tetragonal ordered Mg0.5Zn0.5O [#115] | PBE | volume: 12.3 Å³/atom
rhombohedral CaZnO2 [#166], ordered, space group R-3m, 25% unlike pairs | r²SCAN | lattice constant a: 3.222 Å | lattice constant c: 30.90 Å | density: 4.930 g/cm³ | mean distance to the nearest neighbour: 2.246 Å
orthorhombic Sr2ZrTiO6 [#38] | GW (G₀W₀@PBE) | theoretical band gap: 3.93 eV
rhombohedral ZrMoCSi [#160] | PBEsol | density of states within about 0.2 eV of the Fermi level: 0.430 states/eV per atom | mean Fermi velocity: 3.270 10⁵ m/s
Ag2InN2I [I-4m2] | vdW-DF-C09 | theoretical band gap: 0.00 eV
orthorhombic CoNi2CuAl4 [#47] | PBE | density of states within about 0.2 eV of the Fermi level: 0.488 states/eV per atom
monoclinic Ag2Nb4O11 [#12] | SevenNet-0+D3(BJ) (machine-learned potential) | volume: 14.4 Å³/atom [experiment: Ag2Nb4O11 (Cc): volume = 12.12 Å³/atom (diffraction)]
orthorhombic B4N3P [#38] | HSE06 | theoretical smallest direct gap: 1.318 eV
cubic GeTe [Fm-3m] | rev-vdW-DF2 | theoretical band gap: 0.48 eV [experiment: GeTe (amorphous): optical gap = 0.5 eV (300 K, photon energy where absorption coefficient is 100 cm-1, optical absorption)]
triclinic Ga8SnGeO16 [#2], -3% (010) biaxial strain, out-of-plane dimension fixed | HSE06@PBE | theoretical band gap: 4.55 eV
hexagonal Ca3Ag3P2Sb [#174] | PET-OMat-S (machine-learned potential) | volume: 22.0 Å³/atom
monoclinic Cs2VMo3O12 [#5] | PBE+U | magnetic moment: 0.06 μB/atom
monoclinic ordered Ga0.75Al0.25As [#8], +1% (001) biaxial strain, out-of-plane dimension fixed | HSE06@PBE | theoretical smallest direct gap: 1.319 eV [experiment: Ga0.75Al0.25As (alloy, F-43m): band gap = 1.81 eV (film, 300 K, direct, reflectivity)]
rhombohedral LiBe2BO3F2 [#155] | PBE+D3(BJ) | electron effective mass: 0.64 m_e
B20 CoGe [P213], at 8 GPa | r²SCAN | lowest optical phonon at the zone centre (negative if imaginary): 149.8 cm⁻¹
GaIn2PAs2 [I-4m2] | PBE+D4 | formation energy: -0.22 eV/atom